Calculated properties

1. orthorhombic Be$_2$Zn$_2$Se$_3$Te (Pmm2): SevenNet-l3i5 (machine-learned potential) formation energy from the elements -0.65 eV/atom
2. trigonal Na$_6$S$_5$O (P31m): PBE+D3(BJ) (remark: doubtful: it includes the strain energy of another functional's geometry) formation energy from the elements -1.00 eV/atom
3. triclinic HfZrSn$_2$O$_8$ (P$\bar{1}$): optB88-vdW (remark: doubtful: it includes the strain energy of another functional's geometry) formation energy from the elements -2.83 eV/atom
4. hexagonal TaSiC$_2$ (P6$_3$mc): SevenNet-l3i5 (machine-learned potential) formation energy from the elements -0.02 eV/atom
5. monoclinic In$_4$Se$_3$S (Cm), 2D form, 1L: PBE+D3 (remark: doubtful: it includes the strain energy of another functional's geometry) formation energy from the elements -0.50 eV/atom
6. In2SeS (P63mc), sheet, 1 layer: PET-MAD-S 1.6+D3(BJ) (machine-learned potential) formation energy from the elements -0.65 eV/atom
7. CoNiSi4 (P4/mmm): SevenNet-0 (machine-learned potential) formation energy from the elements -0.44 eV/atom
8. CaBi2 (Cmcm): AM05 formation energy from the elements -0.60 eV/atom
9. monoclinic yttrium tantalate (YTaO$_4$) (P2$_1$): GGA-PBE (remark: doubtful: it includes the strain energy of another functional's geometry) formation energy from the elements -3.25 eV/atom [lab value: YTaO4 (M' monoclinic, P2/c): formation enthalpy = -2067 kJ/mol (powder, 298 K, oxide melt solution calorimetry with literature oxide enthalpies)]
10. 3R-gallium selenide, 2D form, 1L: r2SCAN+D4 formation energy from the elements -0.64 eV/atom
11. monoclinic Ga$_5$AlP$_3$N$_3$ (Cm): SevenNet-l3i5 (machine-learned potential) formation energy from the elements -0.32 eV/atom
12. Bi4SSeTe4 (C2/m), isolated sheet, layer count 1: PBE+D3(BJ) formation energy from the elements -0.23 eV/atom
13. monoclinic Nb$_4$AsP$_3$ (C2): rSCAN (remark: doubtful: it includes the strain energy of another functional's geometry) formation energy from the elements -1.05 eV/atom
14. trigonal Ga$_2$AlAsSb$_2$ (P3m1): SCAN (remark: doubtful: it includes the strain energy of another functional's geometry) formation energy from the elements -0.22 eV/atom
15. tetragonal K$_2$NaScF$_6$ (P4/mmm): DFT-LDA formation energy from the elements -3.70 eV/atom
16. orthorhombic MnFeNi$_2$ (Pmmm): GGA-PBE formation energy from the elements -0.01 eV/atom